DFT results

Q: What does vdW-DF3-opt2 give for tetragonal cesium superoxide?
A: The net magnetization is 0.33 μ_B/atom.

Q: What does r2SCAN-L give for USi₃ (uranium trisilicide) in No. 221?
A: The net magnetization is 0.00 μ_B/atom.

Task: estimate the BEEF-vdW result for LuCo3B2 in P6/mmm.
Answer: net magnetization 0.00 μ_B/atom

Q: What does PBE0 give for GdRh in No. 221?
A: The net magnetization is 3.44 μ_B/atom.
In experiments on GdRh (phase not stated), the saturation moment per atom is 3.3 μB (4.2 K).

Task: estimate the BEEF-vdW result for B1 ytterbium arsenide.
Answer: net magnetization 0.00 μ_B/atom

Q: What does BLYP give for orthorhombic perovskite sodium manganese trifluoride (remark: in its own antiferromagnetic order)?
A: The net magnetization is 0.00 μ_B/atom.

Q: What does LDA give for Co₂TiGa in No. 225?
A: The net magnetization is 0.18 μ_B/atom.
Experiment gives it a saturation moment per atom of 0.2 μB (L2_1).

Task: estimate the r2SCAN+rVV10 result for dhcp La in P63/mmc.
Answer: net magnetization 0.00 μ_B/atom

Task: estimate the vdW-DF-cx result for BaMn2Sb2 in I4/mmm (remark: in its own antiferromagnetic order).
Answer: net magnetization 0.00 μ_B/atom

Task: estimate the LDA result for MnBr₂ (manganese(II) bromide) in No. 164 (remark: in its own antiferromagnetic order).
Answer: net magnetization 0.00 μ_B/atom

Task: estimate the r²SCAN result for thortveitite-type manganese pyrophosphate (remark: in its own antiferromagnetic order).
Answer: net magnetization 0.00 μ_B/atom

Q: What does HSE06+D3 give for Co₂B (dicobalt boride) in No. 140?
A: The net magnetization is 0.05 μ_B/atom.
As measured, Co2B (I4/mcm) has a saturation moment per atom of 0.5222 μB (single crystal, easy-axis spontaneous magnetization from Arrott-Belov plots).

Task: estimate the GGA-PBE result for corundum-type Co₄Nb₂O₉ (remark: in its own antiferromagnetic order).
Answer: net magnetization 0.00 μ_B/atom

Q: What does GGA-PBEsol give for kagome metal CsTi₃Bi₅?
A: The net magnetization is 0.00 μ_B/atom.

Q: What does vdW-DF2 give for WCl₄ (tungsten tetrachloride) in No. 12?
A: The net magnetization is 0.00 μ_B/atom.

Task: estimate the revPBE+D3 result for GdNi in No. 63 (remark: in its own antiferromagnetic order).
Answer: net magnetization 0.00 μ_B/atom
Measurements on it find a saturation moment per atom of 3.7 μB (bulk magnetization).